According to r2SCAN meta-GGA, Lu3Pd2Ga9 (Immm) has a main component V_zz of the EFG tensor at Pd of 2.00 ×10²¹ V/m², a (V_xx − V_yy)/V_zz at the Pd site of 0.35, a magnitude of the Pd quadrupole coupling constant of 31.9 MHz and a position of the highest-frequency peak in the palladium NQR spectrum of 9.34 MHz.
At the r²SCAN+rVV10 level, Bi₃SCl₇ (P3m1) shows an effective mass of holes in the a–b plane of 3.3 m0 and an effective hole mass along the crystallographic c axis of 36 m0.
According to r2SCAN meta-GGA, ErZnGa (P6₃mc) has a 4p-projected electron count per Ga site in the occupied bands of 2.9 and an E_F-referenced center of mass of the occupied Ga 4p partial DOS of -2.34 eV.
According to HSE06 hybrid DFT, Rb6AuBr2Cl3 (C2/m) has a calculated energy gap of 4.03 eV.
At the r²SCAN+rVV10 level, orthorhombic GeS₂ (Fdd2) shows a volume per atom of 25.3 Å3/atom. In experiments on GeS2 (Fdd2), the volume is 24.82 Å³/atom (diffraction).
According to r²SCAN+U, Li₄FeIrO₆ (C2) has a net magnetic moment μ of 0.00 μB per atom.
At the r2SCAN meta-GGA level, EuZn₂P₂ (P3̄m1) shows an ω_p of 1.20 eV, an rms electron group velocity at E_F of 2.97 ×10⁵ m/s, a λ × ρ_0 of 116 ×10⁻¹⁶ Ω m², a minimum unscreened plasma frequency of 0.55 eV, an ω_p,max of 1.41 eV and a ρλ product along the best axis of 87.0 ×10⁻¹⁶ Ω m².
At the r²SCAN+rVV10 level, C2H9ClFeN3O3S (P-1) shows a conduction-band effective mass at 8° from [110] of 12 m0 and a m_e* at 10° from the ab-plane normal of 46 m0.
At the r²SCAN + spin-orbit coupling level, Y₄Al₄O₁₁ (P1) shows a SOC-induced valence-band spin splitting of 0.00 meV, a conduction-electron spin splitting of 6 meV and a CB spin-splitting coefficient α of 0.06 eV Å.
At the r²SCAN + spin-orbit coupling level, Rb₃Sr₂SbO₆ (C2/m) shows a SOC-induced valence-band spin splitting of 0.00 meV, a VB spin-splitting coefficient α of 0.00 eV Å, a conduction-electron spin splitting of 0.00 meV and a CB spin-splitting coefficient α of 0.00 eV Å.
According to r2SCAN meta-GGA, CeScNi2Ge2 (P-3m1) has a density of states at the Fermi level of 0.53 per eV per atom.
At the r2SCAN meta-GGA level, PrTl (Pm-3m) shows a NN Pr–Tl separation of 3.39 Å.
According to r²SCAN+U+rVV10, Cs3Cr2I9 (R-3c) has a net magnetic moment μ of 0.00 μB per atom.
At the r2SCAN meta-GGA level, Ti₃Pd₂In₂ (R3̄m) shows a N_3d(E_F) of Ti in states/(eV·Ti atom) of 0.67, a N_4d(E_F) of Pd in states/(eV·Pd atom) of 0.17, a N_5s(E_F) of In in states/(eV·In atom) of 0.013 and a N_5p(E_F) of In in states/(eV·In atom) of 0.15.
At the r²SCAN+rVV10 level, Ac4AlTe3 (Pm-3m) shows an abs. cross section per particle volume (small sphere in water, 400–700 nm) of 24 μm²/μm³ and an abs. cross section per particle volume (small sphere in water, 700–1350 nm) of 12 μm²/μm³.
According to r2SCAN meta-GGA, Hf3Zr3CoAl2 (P-62m) has a K_0 of 115 GPa.
According to r2SCAN meta-GGA, Cu2MnTiS4 (I-42m) has a bulk modulus divided by modulus of rigidity of 3.77, a longitudinal sound velocity of 5.24 km/s, a transverse elastic wave velocity v_t of 2.32 km/s, an average sound velocity of 2.62 km/s, a Debye temperature θ_D of 291 K and a minimal lattice thermal conductivity (k_min) of 0.77 W/(m K).
According to r²SCAN+U+rVV10, FrWCl₆ (C2/c) has a volume per atom of 28.7 Å3/atom.
According to r²SCAN+rVV10, La₂MnSnSe₅ (Cmc2₁) has an electron effective mass m* of 0.83 m0.
At the r2SCAN meta-GGA level, FeNi₃ (Cmmm) shows a second-order elastic constant C11 of 387 GPa, a second-order elastic constant C12 of 161 GPa, a second-order elastic constant C13 of 79.3 GPa, a second-order elastic constant C22 of 295 GPa, a second-order elastic constant C23 of 179 GPa and a second-order elastic constant C33 of 355 GPa.
At the r2SCAN meta-GGA level, Sr3Mn4Ge4 (I-43m) shows a slope of ln(magnetic moment) vs. ln(volume) of 0.52 and a K of 52.0 GPa.
At the r2SCAN meta-GGA level, ZrTi₂V (P4/mmm) shows a reflection dip wavelength λ_dip of 520 nm and a reflectance at the local minimum of the reflection spectrum of 50 %.
According to r2SCAN meta-GGA, Sc5Hf3N8 (R-3m) has a main component V_zz of the EFG tensor at Hf of 1.92 ×10²¹ V/m², a (V_xx − V_yy)/V_zz at the Hf site of 0.00, a magnitude of the Hf quadrupole coupling constant of 157 MHz and a position of the highest-frequency peak in the hafnium NQR spectrum of 33.5 MHz.
According to r²SCAN+rVV10, NaZnInCl₆ (P3̄1c) has an effective mass of holes in the a–b plane of 4.4 m0 and an effective hole mass along the crystallographic c axis of 6.8 m0.